{"formula": "lanthana", "sg": "P6/mmm, No. 191", "xc": "PBEsol", "volume per atom [Å^3/atom]": 22.4, "experiment": "La2O3 (Ia-3): volume 18.62 Å³/atom (diffraction)"}
{"formula": "CaMnN2", "sg": "P63/mmc, No. 194", "case": "ferromagnetic (0001) planes stacked antiferromagnetically", "xc": "PBE", "volume per atom [Å^3/atom]": 10.9}
{"formula": "ferroelectric orthorhombic zirconium dioxide", "case": "-0.8% uniaxial strain parallel to [001]", "xc": "PBE", "volume per atom [Å^3/atom]": 11.6, "experiment": "unstrained ZrO2 (Pca21): volume 11.28 Å³/atom (diffraction)"}
{"formula": "ordered Ge0.1Si0.9", "sg": "R3m, No. 160", "xc": "MACE-MPA-0 (machine-learned potential)", "volume per atom [Å^3/atom]": 20.7}
{"formula": "rutile GeO2", "sg": "P42/mnm", "case": "started as Pnnm", "xc": "PBEsol", "volume per atom [Å^3/atom]": 9.8, "experiment": "volume 9.20 Å³/atom (diffraction)"}
{"formula": "potassium tetrafluoroindate", "sg": "I-4m2, No. 119", "xc": "LDA", "volume per atom [Å^3/atom]": 15.5}
{"formula": "GeSi3C4", "sg": "R3m", "case": "at 15 GPa", "xc": "MACE-MPA-0 (machine-learned potential)", "volume per atom [Å^3/atom]": 10.2}
{"formula": "gallium vanadate", "sg": "Cmmm, No. 65", "xc": "PBEsol", "volume per atom [Å^3/atom]": 9.9}
{"formula": "ordered Cs0.5K0.5Br", "sg": "P-3m1, No. 164", "case": "-0.75% (0001) biaxial strain", "xc": "r2SCAN", "volume per atom [Å^3/atom]": 41.6}
{"formula": "molybdenum", "case": "+0.8% (001) biaxial strain", "xc": "MEAM (force field)", "volume per atom [Å^3/atom]": 15.7, "experiment": "unstrained Mo (Im-3m): volume 15.59 Å³/atom (diffraction)"}
{"formula": "Cr3SbO7", "sg": "R3m, No. 160", "xc": "PBE+U", "volume per atom [Å^3/atom]": 13.4}
{"formula": "willemite-II silicon nitride", "case": "-3% (111) biaxial strain", "xc": "PBE", "volume per atom [Å^3/atom]": 9.3, "experiment": "unstrained Si3N4 (P63/m): volume 10.40 Å³/atom (295 K, diffraction)"}
{"formula": "ordered Sn0.5Si2Ge1.5C", "sg": "Cm, No. 8", "case": "+2% uniaxial strain parallel to [001]", "xc": "PBE", "volume per atom [Å^3/atom]": 17.6}
{"formula": "In2GaBAs4", "sg": "I-4, No. 82", "xc": "rev-vdW-DF2", "volume per atom [Å^3/atom]": 23.4}
{"formula": "TiVSiGe", "sg": "Pmm2, No. 25", "xc": "SevenNet-l3i5 (machine-learned potential)", "remark": "doubtful: it relaxed to a cell whose proportions differ from the given one's by over 8%", "volume per atom [Å^3/atom]": 15.0}
{"formula": "beta-zinc diphosphate", "case": "P = 3 GPa", "xc": "r2SCAN", "volume per atom [Å^3/atom]": 10.5, "experiment": "Zn2P2O7 (C2/c) at ambient pressure: volume 11.02 Å³/atom (350 K, diffraction)"}